Computed values

We ran DFT-PBEsol on orthorhombic AgAl in Cmmm and found that its atomic volume is 16.4 A^3/atom. In the lab, AgAl (R-3m) shows a volume of 17.18 Å³/atom (diffraction).
We ran DFT-PBEsol on δ-AuSn in P6_3/mmc (+2% uniaxial strain along [11-20]) and found that its atomic volume is 22.6 A^3/atom. Experimentally, unstrained AuSn (P63/mmc) has a volume of 22.35 Å³/atom (diffraction).